Calculated properties

formula  symmetry  system  observed  functional  remark  result
CoMn2Ti3P6O24  R3  neutral O vacancy, O-rich growth conditions  -  r2SCAN+U  -  energy of formation 4.19 eV
WTl2O6  Aea2  (100) surface plane  -  DFT (r2SCAN)  -  surface formation energy 0.59 J m-2
Ca3Ge4  Immm  -  -  DFT (r2SCAN)  -  net magnetic moment μ 0.00 Bohr magnetons per atom
Cs2SH2Se  Pm  -  -  r2SCAN+rVV10  -  self-trapping energy for holes 0.72 eV; depth of the hole polaron level 2.30 eV
tetragonal TiPbO3  P4mm  pH: 7  -  a Pourbaix diagram (r2SCAN, with tabulated energies of ions and oxides)  -  Gibbs free energy relative to the stable Pourbaix phases at 1.23 V and pH 7 0.01 eV per atom; fraction of atoms, not counting oxygen and hydrogen, that pass into solution or the gas phase at pH 7 and a potential of 1.23 V 0.00 %; volume ratio of oxygen-containing solid products to the parent phase at pH 7 and 1.23 V 1.1
Hf3Si3As2Te  C2/m  -  -  DFT (r2SCAN)  -  net magnetic moment μ 0.00 Bohr magnetons per atom
WSr4O7  P2_1  -  -  hybrid DFT (HSE06)  -  ΔHf -2.74 eV per atom
TiPr2N3  C2/c  (11-1) surface plane  -  DFT (r2SCAN)  -  WF 2.81 eV
Ba3V4O13  C2/c  -  -  hybrid DFT (HSE06)  -  calculated band gap Eg 4.57 eV
GaPtMg2  Fm-3m  -  -  DFT (r2SCAN)  -  K0 91 GPa
Ta16Zn7AgO48  C2/m  (001) surface plane  -  DFT (r2SCAN)  -  surface formation energy 1.19 J m-2
Sc15Rb4S21  Cm  -  -  r2SCAN+rVV10  -  density 3.17 g/cm^3; crystal binding energy relative to isolated atoms 5.39 eV per atom; DOS at the Fermi level 0.279 per eV per atom
Al2Te3  Cmc2_1  -  Al2Te3 (phase not stated): formation enthalpy -78 kcal/mol (298 K, combustion microbomb calorimetry)  DFT (r2SCAN)  -  ΔHf -0.54 eV per atom
Nb2Ti4S9  P-3m1  -  -  r2SCAN+rVV10  -  ΔHf -1.41 eV per atom
W2ZnSrNa8N8  C2  (001) surface plane  -  DFT (r2SCAN)  perhaps lowered by a distortion  surface formation energy 0.79 J m-2
V7ZnO17  P-1  -  -  DFT (r2SCAN)  -  K0 49 GPa
MgSnN2  P41212  -  -  DFT (r2SCAN)  -  volume 14.5 Å³ per atom
NaSrCaInO4  P2/c  -  -  DFT (r2SCAN)  -  net magnetic moment μ 0.00 Bohr magnetons per atom
NaSnP  P63mc  (10-13) surface  -  r2SCAN+rVV10  may be polar  surface formation energy 0.75 J m-2
Ba23Sr6CuO30  P1  -  -  DFT (r2SCAN)  -  density 5.75 g/cm^3; decomposition energy (negative if stable) 42 meV/atom; crystal binding energy relative to isolated atoms 5.15 eV per atom
GaAc2N3  C2/c  (010) surface plane  -  r2SCAN+rVV10  -  ionization energy (IE) calculated with a semilocal XC functional 2.27 eV; semilocal EA 0.18 eV
Pd2GaAlGe4Ir4Te6  P2_1  -  -  hybrid DFT (HSE06)  -  calculated smallest valence-to-conduction band separation at the same k-point 0.97 eV
Co5Nb  P4/mmm  interstitial H  -  DFT (r2SCAN)  -  E_bind (single H interstitial) 0.08 eV; change in cell volume induced by one extra hydrogen atom 0.3 Å3; M_tot(host cell + one H atom) − M_tot(host cell) -0.81 Bohr magnetons; loss of net moment upon insertion of a single hydrogen atom 0.81 Bohr magnetons
CuSe2O7  C2/c  -  -  r2SCAN+U+rVV10  -  net magnetic moment μ 0.00 Bohr magnetons per atom
ZnCa2LiAsTe2  R3m  -  -  hybrid DFT (HSE06)  -  net magnetic moment μ 0.00 Bohr magnetons per atom
Fe3Ni  P4/mmm  -  -  DFT (r2SCAN)  -  density 8.10 g/cm^3; decomposition energy (negative if stable) 27 meV/atom; crystal binding energy relative to isolated atoms 4.70 eV per atom; DOS at the Fermi level 0.78 per eV per atom
IrOsSiP7  Pc  -  -  r2SCAN, under hydrostatic pressure  -  hydrostatic bulk modulus 169 GPa
β-GaS  P63/mmc  -  band gap 2.53 eV (beta polytype, hexagonal, 300 K, photomodulated reflectance)  hybrid DFT (HSE06)  -  calculated band gap Eg 2.30 eV
ordered BeTe0.5Se0.5  P4_12_12  -  -  r2SCAN+rVV10  -  volume 20.5 Å³ per atom
Ti5Si2N8  P-3m1  (0001) surface plane, slab: large  -  the study of adsorption in BEEF-vdW (on RPBE's structures)  -  Bayesian error estimate σ for the adsorption energy of chlorine (BEEF-vdW) 0.40 eV; σ(E_ads) of OH from the BEEF-vdW ensemble 0.43 eV; standard deviation of E_ads(Cl) − E_ads(OH) over the BEEF-vdW ensemble 0.06 eV
Yb4SiTe2  I-42d  (001) surface  -  DFT (r2SCAN)  -  surface formation energy 0.72 J m-2
Ta6UPtLa8O32  P1  -  -  r2SCANh  -  volume 13.8 Å³ per atom